First-principles data

Co2ZrSi2 (100) in I4/mmm, 7.4 Å thick film
functional: DFT-PBE
E_surf: 2.71 J m-2

SnGe (110) in F-43m, 6.5 Å thick hydrogen-passivated film
functional: vdW-DF-cx
ionization potential: 4.68 eV

strontium metaplumbate in Imma
functional: LAK
volume per atom: 15.3 Å^3/atom
expt.: SrPbO3 (Pnma): volume = 14.54 Å³/atom (diffraction)

PbTiBr6 in R3, 2D form, 1 layer thick
functional: DFT (LDA)
cleavage energy: 0.20 J m-2

CaPtGa in Pnma
functional: r2SCAN+SOC
remark: doubtful: it includes the strain energy of another functional's geometry
enthalpy of formation: -0.96 eV atom⁻¹

Fe3Co2NiSn6 in Cmmm
functional: DFT (LDA)
magnetic moment: 0.42 μB/atom

LaAg2 in Fd-3m, neutral Ag_i defect, supercell size: 24 atoms, chemical potential limit: Ag-rich
functional: DFT-PBE
remark: doubtful: it includes the strain energy of another functional's geometry
E_form: 2.40 eV

ScRu in R-3m, neutral Sc-on-Ru antisite, under +2% of biaxial strain in the (111) plane, 32-atom cell
functional: DFT (LDA)
DOS near EF (about ±0.4 eV): 0.679 states/eV per atom

NbWS3Te in P3m1
functional: revTPSS
remark: doubtful
DOS near EF (about ±0.4 eV): 0.479 states/eV per atom

HfSnS2Se2 in P2/m, 2D form, 2 layers thick
functional: PBE+D3(BJ)
average nearest-neighbour interatomic distance: 2.605 Å
thickness between the outermost atoms: 9.298 Å
average interlayer spacing: 6.019 Å

trilithium arsenide in Pm-3m
functional: DFT (LDA)
DOS near EF (about ±0.2 eV): 0.449 states/eV per atom

B4N3P (010) in Cm, 4.1 Å thick film
functional: DFT-PBE
ionization potential: 5.84 eV

Hg5S2Se2Te (100) in Imm2, 4.3 Å thick film
functional: DFT-PBE
remark: doubtful: it includes the strain energy of another functional's geometry
E_surf: 0.08 J m-2

wurtzite InP in P63mc, (11-20) surface, 8.4 Å film
functional: HSE06@PBE
ionization potential: 5.77 eV
expt.: InP (F-43m): ionisation energy = 5.7 eV (sum of gap and electron affinity)

LiBeAs (100) in P4/nmm, 5.6 Å thick film
functional: HSE06@PBE
theoretical minimum direct energy gap: 1.348 eV

In2GaAl3P3As3 (010) in Cm, 18.2 Å thick film
functional: DFT-r2SCAN
ionization potential: 5.49 eV